Computed values

TlBiS2 (R-3m, #166) / GGA-PBEsol / shear modulus (Hill average): 24.78 GPa / Young's modulus (Hill average): 63.38 GPa / elastic constant C11: 87.39 GPa / elastic constant C12: 26.40 GPa / elastic constant C13: 35.15 GPa
TiSiSe (P4/nmm, #129) / PET-OMAD-S (machine-learned potential) / shear modulus (Hill average): 78.42 GPa / Young's modulus (Hill average): 192.4 GPa / elastic constant C11: 219.0 GPa / elastic constant C12: 94.56 GPa / elastic constant C13: 74.81 GPa / elastic constant C33: 152.2 GPa
stishovite (SiO2), +2% uniaxial strain along [100] / GGA-PBEsol / shear modulus (Hill average): 209.6 GPa / Young's modulus (Hill average): 502.5 GPa / energy relative to the unstrained cell: 2.944 meV/atom / uniaxial stress, positive in tension: 6.243 GPa / Poisson's ratio (Hill average): 0.199 [measured: unstrained SiO2 (P42/mnm): Young's modulus 536.2 GPa (single crystal, Hill average of measured single-crystal constants); unstrained SiO2 (stishovite, P42/mnm): shear modulus 220 GPa, Poisson's ratio 0.217]
YSc2InN4 (Cmmm, #65) / PET-OMAD-S+D3(BJ) (machine-learned potential) / shear modulus (Hill average): 123.2 GPa / Young's modulus (Hill average): 305.0 GPa / Poisson's ratio (Hill average): 0.238 / longitudinal speed of sound in a polycrystal: 7.704 km/s / transverse speed of sound in a polycrystal: 4.519 km/s / elastic Debye temperature: 650.9 K
AlSb (F-43m) / GGA-PBEsol / shear modulus (Hill average): 29.17 GPa / Young's modulus (Hill average): 74.08 GPa / elastic constant C11: 80.71 GPa / elastic constant C12: 40.14 GPa / elastic constant C44: 37.21 GPa [measured: shear modulus 31.9 GPa, Young's modulus 79.4 GPa (zincblende, isotropic polycrystal average), C11 89.4 GPa (cubic ZnS structure), C12 44.3 GPa (cubic ZnS structure), C44 40.76 GPa]
NbV2B6 (R-3m, #166) / PET-OMAD-S (machine-learned potential) / shear modulus (Hill average): 201.7 GPa / Young's modulus (Hill average): 478.1 GPa / highest zone-centre vibration of the computed cell: 935.3 cm⁻¹ / energy of mixing from NbB2 and VB2 in the P6/mmm structure: 34.55 meV/atom / Poisson's ratio (Hill average): 0.185 / longitudinal speed of sound in a polycrystal: 9.457 km/s
ZnSnSb2 (I-42d) / PET-OMAD-S (machine-learned potential) / shear modulus (Hill average): 20.42 GPa / Young's modulus (Hill average): 53.03 GPa / elastic constant C11: 60.01 GPa / elastic constant C12: 34.75 GPa / elastic constant C13: 35.29 GPa / elastic constant C33: 64.27 GPa
NbO (Pm-3m, #221), at 3 GPa / GGA-PBEsol / shear modulus (Hill average): 160.7 GPa / Young's modulus (Hill average): 404.3 GPa / elastic constant C11: 605.3 GPa / elastic constant C12: 115.7 GPa / elastic constant C44: 120.4 GPa / Poisson's ratio (Hill average): 0.258